| Compound | Space group | Case | Theory | Result | expt. |
|---|---|---|---|---|---|
| trigonal ordered Ge0.1Si0.9C | P3m1 | - | HSE06 | E_f -0.20 eV atom⁻¹ | - |
| hexagonal Hf5TiZr3 | P-62m | - | r²SCAN | calculated band gap 0.00 eV | - |
| Tl2Mg2(SO4)3 | P213 | (100) surface | r²SCAN | IP 6.73 eV | - |
| monoclinic C3SiV6 | P21/m | - | r²SCAN | G 123 GPa; Young modulus 315 GPa | - |
| orthorhombic S3ScTh | Cmcm | - | r²SCAN | width of the photon-energy interval showing hyperbolic behaviour 0.11 eV; CIE 1976 a,b chroma 12; color coordinate L* 47; a* value 1; color coordinate b* -12; smallest principal plasma frequency ħω_p 1.53 eV | - |
| hexagonal S2TaTl3 | P-6m2 | - | r²SCAN+rVV10 | density 10.06 g cm⁻³; energy relative to the most stable decomposition products 20 meV per atom; atomization energy per atom 4.26 eV atom⁻¹; DOS(EF) 0.43 per eV per atom | - |
| monoclinic ordered Ba0.5Sr1.5ErNbO6 | Cm | - | r²SCAN+rVV10 | pressure coefficient of the mean refractive index 0.78 10⁻³ per GPa; maximum stress-optic coefficient 7.70 per TPa; maximum acousto-optical figure of merit n⁶p²/(ρv³) for longitudinal sound waves 0.46 10⁻¹⁵ s³/kg; max. Brillouin FOM (n⁷p²/ρv) 37.2 10⁻⁹ m² s/kg | - |
| monoclinic AcO4Ta | P21/c | - | r²SCAN | G 37 GPa; Young modulus 99 GPa | - |
| tetragonal C4HfTa4 | I4/m | - | r²SCAN | magnetic moment per atom 0.00 μB per atom | - |
| orthorhombic KMgO12Pb2V3Zn | Ibca | - | r²SCAN+U | E_f -2.26 eV atom⁻¹ | - |
| MoO3 | R3 | - | HSE06 | calculated minimum direct band gap 3.42 eV | MoO3 (orthorhombic alpha-MoO3, Pnma): smallest direct gap = 3.2 eV (nanostructure, diffuse reflectance spectroscopy) |
| trigonal MgTe2Y | P-3m1 | - | vdW-DF-cx | magnetic moment per atom 0.00 μB per atom | - |
| rhombohedral CaNi2Pr2 | R-3m | - | r²SCAN | E_f -0.18 eV atom⁻¹ | - |
| rhombohedral KNaO6OsRu | R-3 | - | HSE06 | calculated minimum direct band gap 1.35 eV | - |
| orthorhombic Hf2Os2PdPtSb4Zr2 | Pmm2 | - | r²SCAN | G 70 GPa; Young modulus 181 GPa | - |
| tetragonal Bi2O6TeY6 | I4/mmm | - | r²SCAN | magnetic moment per atom 0.00 μB per atom | - |
| triclinic ordered LiW2O4I1.5Br3.5 | P-1 | - | r²SCAN+rVV10 | calculated band gap 0.29 eV | - |
| Ca4MgS5 | I4/m | (001) surface | r²SCAN | IP 5.16 eV | - |
| trigonal Ga24La6Sb29 | P-3m1 | - | PBEsol | atomic volume 29.4 Å³ per atom | - |
| monoclinic ClF3H8N4Zn4 | Cm | - | r²SCAN | atomic volume 13.5 Å³ per atom | - |
| Cs4VSe4 | P-43n | - | HSE06 | calculated band gap 1.94 eV | - |
| orthorhombic CrMgRhS4(110) | Imma | - | r²SCAN | E_surf 0.85 J/m^2 | - |
| cubic O8PbPt6 | Pm-3 | - | r²SCAN | G 57 GPa; Young modulus 157 GPa | - |
| double perovskite AlO6Sr2Ta | Fm-3m | - | r²SCAN | magnetic moment per atom 0.00 μB per atom | - |
| rhombohedral MgMoO4 | R-3c | - | r²SCAN | density 3.41 g cm⁻³; energy relative to the most stable decomposition products 17 meV per atom; atomization energy per atom 5.59 eV atom⁻¹ | - |
| K7Ba5Cu7O12 | Cm | - | r²SCAN+U | atomic volume 19.6 Å³ per atom | - |
| monoclinic HfNNbO3 | P21 | - | r²SCAN | ion-clamped dielectric constant (r²SCAN) 6.46 | - |
| tetragonal Al3La4O10 | I4/mmm | - | r²SCAN | calculated band gap 0.00 eV | - |
| tetragonal ordered Cd0.5Zn0.5Br2 | I41cd | - | r²SCAN | G 4 GPa; Young modulus 11 GPa | - |
| hexagonal Ni3O8Zn2 | P63mc | - | r²SCAN+U+rVV10 | magnetic moment per atom 0.00 μB per atom | - |
| hexagonal B11SiZr6(10-12) | P-62m | - | r²SCAN | E_surf 2.76 J/m^2 | - |
| Sc2ZnAl | Fm-3m | (110) surface | r²SCAN+rVV10 | E_surf 1.61 J/m^2 | - |